DFT results

Crystal  Space group  Case  Theory  Computed band gap [eV]  measured
tetragonal Zr2LiAu intermetallic  P4/mmm  -  PBEsol+SOC  0.00  -
orthorhombic magnesium zinc oxide (MgZn2O3)  Pmn21  -  DD-PBE0  3.84  MgZn2O3 (alloy, P63mc): band gap = 3.99 eV (film, optical transmission)
orthorhombic gallium aluminum nitride (Ga5AlN6)  Cmmm  -  DFT (LDA)  0.47  -
trigonal Al1 As1 In2 P2  P3m1  -4.5% equibiaxial strain in (0001)  TM  0.97  -
rhombohedral Se3 Sr4 Te1  R-3m  using the Ba4TeSe3 cell parameters  DFT-PBEsol  1.88  -
trigonal sodium strontium indium fluoride (NaSrInF6)  P312  pressurized to 10 GPa  HSEsol  7.91  -
cubic Ba1 Ca1 O6 Sr1 W1  F-43m  using the BaSrCaSeO6 cell parameters  MVS  3.70  -
triclinic Ag1 S6 Sb3  P-1  using the AgBi3S6 cell parameters  DFT-HSE06  0.00  -
α-cristobalite germanium oxide  P41212  -0.5% equibiaxial strain in (100)  revM06  7.64  unstrained GeO2 (amorphous): optical gap = 5.63 eV
trigonal Cs2 La2 S1 Se3  P3m1  biaxially strained by +1.5% in the (0001) plane, cell otherwise fixed  rMS-RPBEl  2.73  -
In2Al3GaAs4P2  Cm  at 4 GPa  DFT-r2SCAN  1.17  -
monoclinic indium gallium aluminum antimonide (InGa3Al2Sb6)  Cm  -  DFT-r2SCAN  0.48  -